Simulation summary

With PBEsol, we obtain for hexagonal TiB2 an average volume per atom of 8 Å^3/atom. Experiment gives TiB2 (P6/mmm) a volume of 8.59 Å³/atom (diffraction).
Calculations on xenotime YPO4 in I41/amd with LDA yield an average volume per atom of 12 Å^3/atom. When it is measured, the volume is 11.90 Å³/atom (diffraction).